filled skutterudite Fe4CeP12 by vdW-DF2 => atomic volume 15 Å3/atom
Lu5In3 (space group P63/mcm) by rev-vdW-DF2 => atomic volume 26 Å3/atom
tetragonal CZTS (Cu2ZnSnS4) (space group I-4, tetragonal) by RPBE => atomic volume 21 Å3/atom [measured: volume 20.02 Å³/atom (293 K, diffraction)]
Cu3Au-type Cu3Pt by r²SCANh => atomic volume 12 Å3/atom
orthorhombic strontium plumbate (space group Pnma, orthorhombic) by B3LYP => atomic volume 15 Å3/atom [measured: volume 14.54 Å³/atom (diffraction)]
orthorhombic strontium metatantalate (SrTa2O6) (space group Pnma, orthorhombic) by revTPSS => atomic volume 13 Å3/atom [measured: volume 13.12 Å³/atom (diffraction)]
orthorhombic strontium azide (Sr(N3)2) (space group Fddd, orthorhombic) by HSE06 => atomic volume 15 Å3/atom
orthorhombic antimony selenide by r²SCAN+D3 => atomic volume 28 Å3/atom [measured: volume 26.92 Å³/atom (diffraction)]
HgF (space group I4/mmm) by r²SCAN+D3 => atomic volume 18 Å3/atom [measured: volume 18.25 Å³/atom (diffraction)]
MAX-phase Ti2GeC by PBE0 => atomic volume 13 Å3/atom
cubic thorium dioxide (ThO2) (space group Fm-3m, cubic) by B3LYP => atomic volume 15 Å3/atom [measured: volume 14.57 Å³/atom (diffraction)]
tetragonal Ti10SrBa9O30 (space group P4, tetragonal) by r²SCAN0 => atomic volume 13 Å3/atom
trigonal Bi2Mg2Ca (space group P-3m1, trigonal) by r²SCANh => atomic volume 30 Å3/atom [measured: volume 29.76 Å³/atom (diffraction)]
cubic Ba6Ge25 (space group P4132, cubic) by LDA => atomic volume 24 Å3/atom
orthorhombic palladium disulfide by PBE => atomic volume 23 Å3/atom [measured: volume 18.99 Å³/atom (diffraction)]
cubic GaMnFe2 (space group Fm-3m, cubic) by MACE-MPA-0 (a learned potential that was trained on PBE), at its own relaxed structure and not DFT's (remark: in space group I4/mmm) => atomic volume 12 Å3/atom